C20H14ClN (space group P-1)
functional: r²SCAN+rVV10
mean atomic volume: 10 Å^3/atom

TaAl (space group #11)
functional: r²SCAN
mean atomic volume: 17 Å^3/atom

Zr4AuC3 (space group P63/mmc)
functional: r²SCAN
mean atomic volume: 15 Å^3/atom

KAmHP3O10 (space group P-1)
functional: r²SCAN
mean atomic volume: 13 Å^3/atom

Ag3In (space group #25)
functional: r²SCAN
mean atomic volume: 18 Å^3/atom
experiment: Ag3In (Pm-3m): volume = 17.79 Å³/atom (diffraction)

RhGe2Te2Se2 (space group C2/m)
functional: r²SCAN+rVV10
mean atomic volume: 24 Å^3/atom

KPbCeBr6 (space group #163)
functional: r²SCAN+U
mean atomic volume: 40 Å^3/atom

YScMo2C3 (space group #8)
functional: r²SCAN
mean atomic volume: 14 Å^3/atom

Sc2Ir3Ga9 (space group Cmcm)
functional: r²SCAN
mean atomic volume: 16 Å^3/atom

ordered ZnGa0.5Al1.5 (space group #12)
functional: r²SCAN
mean atomic volume: 16 Å^3/atom

Zr3Ni8Pt (space group R3m)
functional: r²SCAN
mean atomic volume: 13 Å^3/atom

Li3Mn4O8 (space group #12)
functional: r²SCAN+U
mean atomic volume: 10 Å^3/atom